| Compound | Symmetry | System | Method | Cell volume per atom [A^3/atom] | observed |
|---|---|---|---|---|---|
| intermetallic PtLi5 | C2/m | - | DFT (r2SCAN) | 16.2 | - |
| SnSi4Ge4C | Cm | +2.25% biaxial strain in the (100) plane | DFT (r2SCAN) | 20.7 | - |
| KBaAs (potassium barium arsenide) | P-62m | - | DFT (r2SCAN) | 35.0 | - |
| SiO2 | Fd-3m | +4.5% uniaxial strain along [111] | DFT (PBEsol) | 17.5 | unstrained SiO2 (Fd-3m): volume = 15.04 Å³/atom (diffraction) |